At the r²SCAN level, B2 LaTe shows a formation enthalpy of -1.7 eV/atom. Measurements on LaTe (Fm-3m) find a formation enthalpy of -279.2 kJ/mol (298 K, Knudsen effusion mass spectrometry).
According to PBE, In8N5P3 (space group P3m1) has a formation enthalpy of 0.1 eV/atom.
According to PBE, BiO6Sr2Ta (space group No. 87) (remark: doubtful: it includes the strain energy of another functional's geometry) has a formation enthalpy of -2.5 eV/atom.
At the rev-vdW-DF2 level, Se4SnW (space group No. 187) shows a formation enthalpy of -0.2 eV/atom.
At the MACE-MPA-0 (machine-learned potential) level, CuZn3O4 (space group Cm) shows a formation enthalpy of -1.3 eV/atom.
At the SevenNet-0 (machine-learned potential) level, BiLaLu2O6 (space group No. 164) shows a formation enthalpy of -3.0 eV/atom.
According to LDA, AsLiO3 (space group No. 167) (remark: doubtful: it includes the strain energy of another functional's geometry) has a formation enthalpy of -1.6 eV/atom.
According to r²SCAN, ordered Ge0.5Si0.5O2 (space group No. 82) (remark: doubtful: it includes the strain energy of another functional's geometry) has a formation enthalpy of -2.4 eV/atom.
At the LDA level, InScZnO4 (space group R3m) shows a formation enthalpy of -2.5 eV/atom.
At the MACE-MPA-0 (machine-learned potential) level, C5Si3Zr2 (space group No. 160) shows a formation enthalpy of 0.0 eV/atom.
At the PBE+U level, GdCuAl2 (space group R-3m) shows a formation enthalpy of -0.4 eV/atom.
At the optB86b-vdW level, tetragonal F6KRb2Sc (remark: doubtful: it includes the strain energy of another functional's geometry) shows a formation enthalpy of -3.5 eV/atom.
At the SevenNet-0 (machine-learned potential) level, O4TaY (space group No. 31) shows a formation enthalpy of -3.2 eV/atom. In the lab, O4TaY (M' monoclinic, P2/c) shows a formation enthalpy of -2067 kJ/mol (powder, 298 K, oxide melt solution calorimetry with literature oxide enthalpies).
According to PET-OMat-S (machine-learned potential), RuBC (space group P-6m2) (remark: not the ground state) has a formation enthalpy of 0.5 eV/atom.
At the PET-OMAD-S (machine-learned potential) level, ordered Ge0.4Si0.6C (space group No. 160) (remark: doubtful: it includes the strain energy of another functional's geometry) shows a formation enthalpy of 0.5 eV/atom.
At the PET-OMat-S (machine-learned potential) level, AgCu2Ni (space group No. 166) shows a formation enthalpy of 0.1 eV/atom.